Simulation summary

DFT-LDA gives K2CuAuC4 (P4/mmm) (remark: without LO-TO splitting) a highest Γ-point phonon frequency of 2012 cm⁻¹.

In the lab, ZrTe3 (monoclinic ZrTe3, P21/m) shows a highest zone-centre phonon of 215 cm⁻¹ (300 K, confocal Raman). GGA-PBEsol predicts that ZrTe3 (P4/mmm) (remark: without LO-TO splitting) has a highest Γ-point phonon frequency of 176 cm⁻¹.

GGA-PBEsol predicts that Mo2IrCo2Pt3 (Pmm2) (remark: without LO-TO splitting) has a highest Γ-point phonon frequency of 247 cm⁻¹.

SevenNet-0+D3(BJ) (machine-learned potential) predicts that Zn2CdSe3 (Cmc21) (remark: without LO-TO splitting) has a highest Γ-point phonon frequency of 208 cm⁻¹.

PET-OMat-S (machine-learned potential) gives an ultrathin sheet of TaSSe (uniaxial strain εxx = +1%, x ∥ shortest lattice vector) (remark: without LO-TO splitting) a highest Γ-point phonon frequency of 355 cm⁻¹.

SevenNet-l3i5+D3(BJ) (machine-learned potential) gives C16H15 (P-1) (at 0.5 GPa) (remark: without LO-TO splitting) a highest Γ-point phonon frequency of 3148 cm⁻¹.

GGA-PBEsol predicts that FeCo2B4 (Immm) (remark: without LO-TO splitting) has a highest Γ-point phonon frequency of 902 cm⁻¹.

PET-OMat-S (machine-learned potential) gives Ni3Ga2Se2 (R-3m) (remark: without LO-TO splitting) a highest Γ-point phonon frequency of 358 cm⁻¹.